With r2SCAN+D3(BJ), we obtain for monoclinic C6F4Cl2 (#14) a density of 2.001 g/cm³, a mean distance to the nearest neighbour of 1.402 Å, a lattice constant a of 7.928 Å, a lattice constant b of 4.488 Å, a lattice constant c of 10.88 Å and a β of the conventional cell of 110.2 °.
Calculations on hexagonal TiFeSi (#194) with PET-OMat-S (machine-learned potential) yield a bulk modulus of 158 GPa.
With PBEsol+DMFT, we obtain for cubic Mo3Ir (#223) a largest lasting moment of a d shell in the paramagnet of 0.129 μB, a largest instantaneous moment of a d shell of 1.770 μB and a mass enhancement of the quasiparticles of 1.112.
With HSE, we obtain for CrFe3 (Pm-3n) (remark: doubtful) a magnetic moment of 1.42 μB/atom.
Calculations on tetragonal Rb2SbSeCl5 (#107) with r2SCANh yield a reflectance at 589 nm of 10.83 %, a refractive index at 589 nm of 1.953, an extinction coefficient at 589 nm of 0.204, a refractive index at 193 nm of 2.451 and an extinction coefficient at 193 nm of 0.220.
In the lab, unstrained NiO (trigonal, R-3m) shows a density of 6.79 g/cm³ (296 K, X-ray density). In the lab, unstrained NiO (trigonally distorted rock salt, R-3m) shows a = 2.956, c = 7.228 Å (hexagonal setting, powder X-ray diffraction). With GGA-PBEsol, we obtain for rhombohedral NiO (#166) (ε_[1-100] = -0.75%, uniaxial) a lattice constant a of 2.908 Å, a lattice constant c of 7.111 Å, a density of 7.109 g/cm³, a mean distance to the nearest neighbour of 2.055 Å, a shortest distance from Ni to its first shell of neighbours of 2.055 Å and a longest distance from Ni to its first shell of neighbours of 2.060 Å.
With r2SCAN+D3(BJ), we obtain for cubic Sc6MgZnO2 (#225) a volume of 16.9 Å³/atom.
Calculations on hexagonal Ca2AgCuAs2 (#187) with GGA-PBEsol yield a formation energy of -0.76 eV/atom.